V2Al (space group I4/mmm) / r2SCAN / density of states within about 0.2 eV of the Fermi level: 0.831 states/eV per atom / mean Fermi velocity: 3.020 10⁵ m/s
MgCu5 (space group P6/mmm) / PBEsol / lowest optical phonon at the zone centre (negative if imaginary): 44.50 cm⁻¹ / resistivity from phonons at 300 K (in the basal plane): 7.657 μΩ cm / resistivity from phonons at 300 K (along c): 4.727 μΩ cm / electron-phonon coupling constant λ: 0.330 / electrons' mean free path at 300 K: 15.47 nm
ThCr2Si2-type LaCo2P2 (space group I4/mmm), at 4 GPa / r2SCAN / lowest optical phonon at the zone centre (negative if imaginary): 128.2 cm⁻¹
Cd3Mg2STe4 (space group #160) / LDA / computed band gap: 0.3 eV
Cd5Se3Te2 (space group #12) / r2SCAN / computed band gap: 0.0 eV; vs measured: CdSe0.6Te0.4 (hexagonal, P63mc): band gap = 1.55 eV (film, optical absorption)
Zn2Pb2Bi3As (space group #5) / PBEsol / bulk modulus: 39 GPa
Zr6Cr3NiIr2 (space group Cmmm) / SevenNet-0 (machine-learned potential) / formation energy: -0.4 eV per atom
CdZn3Se3Te (space group #8) / HSE06 / computed band gap: 1.3 eV
LuTaN2O (space group Fmm2) / r2SCAN / electron effective mass: 0.52 electron masses
Pt5Pb (space group #65), on the lattice of Pt5Ga / PET-OMAD-S (machine-learned potential) (remark: without LO-TO splitting) / highest zone-center phonon: 210 cm⁻¹
SrLaAg2Ga2 (space group #164), +2.4% uniaxial strain along [11-20] / HSE06 / density of states within about 0.2 eV of the Fermi level: 0.644 states/eV per atom / uniaxial stress, positive in tension: 1.794 GPa
SnSi6C (space group #156) / GFN1-xTB (tight binding) (remark: without LO-TO splitting) / highest zone-center phonon: 501 cm⁻¹
Ca2C4N4Se3S (space group #1) / r2SCAN (remark: doubtful: the cell and its end members may not have kept one structure) / energy of mixing from CaC2N2S2 and CaC2N2Se2 in the C2/c structure: 1.712 meV/atom
OI2 (space group #141) / LDA (remark: doubtful) / computed band gap: 0.0 eV
FePtNi (space group #107) / HSE06 (remark: doubtful: it relaxed to a cell whose proportions differ from the given one's by over 8%) / formation energy: -0.4 eV per atom
K2TiH5 (space group #123) / PBEsol (remark: doubtful) / largest spin moment on one atom: 0.279 μB
ScPdAuSn (space group #216), on the lattice of ScPdCuSn / WC / density of states within about 0.2 eV of the Fermi level: 0.389 states/eV per atom / mean Fermi velocity: 6.378 10⁵ m/s
TaTiNi2Ge4 (space group #99), at 10 GPa / r2SCAN / density of states within about 0.2 eV of the Fermi level: 0.432 states/eV per atom / spin polarisation near the Fermi level: -9.99 % / largest spin moment on one atom: 0.467 μB
TaTiN2 (space group Pmma), on the lattice of TaMoN2 / HSE06 / density of states within about 0.2 eV of the Fermi level: 0.375 states/eV per atom
RhPd (space group P-6m2) / r2SCAN (remark: doubtful: a missing or small moment may come from starting with too little spin, or none) / resistivity times mean free path, ρλ (in the basal plane): 5.492 10⁻¹⁶ Ω m² / resistivity times mean free path, ρλ (along c): 4.192 10⁻¹⁶ Ω m²
SnZr3STe7 (space group P3m1) / r2SCAN+rVV10 (remark: without LO-TO splitting) / highest zone-center phonon: 269 cm⁻¹
FeCoNi2 (space group #123) / MEAM (force field) / elastic constant C44: 112.6 GPa / Poisson's ratio (Hill average): 0.300 / longitudinal speed of sound in a polycrystal: 6.127 km/s / transverse speed of sound in a polycrystal: 3.274 km/s / elastic Debye temperature: 485.7 K
Sn2Si2Ge (space group R3m), -1.6% uniaxial strain along [0001] / PBEsol / volume: 26 Å³ per atom
Al3PAsSb (space group #156), +0.8% biaxial strain in the (11-20) plane / AM05 / computed smallest direct gap: 0.546 eV